crystal, space group, lab value, theory, remark, formation energy from the elements [eV atom⁻¹]
S11Ta2Tl4, P-1, -, BLYP, it relaxed far from the starting structure, -0.6
9R-BaRuO3, R-3m, -, vdW-DF2, -, -2.1
V5Ge3, I4/mcm, "formation enthalpy -331.8 kJ/mol (tetragonal, 298 K)", HSE06+D3, -, -0.6
NaCl-type CTh, -, "formation enthalpy -123.8 kJ/mol (face-centred cubic, 298 K)", "PET-MAD (a learned potential that was trained on r²SCAN), at its own relaxed structure and not DFT's", -, -0.5
Heusler Co2MnSi, -, "formation enthalpy -169 kJ/mol, or -0.439 eV per atom (at 298 K, by direct synthesis calorimetry)", BEEF-vdW, -, -0.4
O29W10, P2/m, formation enthalpy -16200 kJ/mol for W20O58 (monoclinic), B3LYP, -, -2.3
Bi4Ge3O12, I-43d, -, RPBE, -, -1.3
PrPt, Pnma, "PrPt (Cmcm): formation enthalpy -206.9 kJ/mol (298 K, high temperature calorimetry)", "r²SCAN+rVV10, corrected for spin-orbit coupling", -, -1.2
MgIn2S4, Imma, -, vdW-DF2, -, -0.9
AuTeI, P21/c, -, vdW-DF3-opt2, -, -0.1
PbBi2S4, Pnma, -, r²SCAN, it relaxed far from the starting structure, -0.5
CdI2-type I2Mn, -, formation enthalpy -59.3 kcal/mol (298 K), SCAN, -, -0.7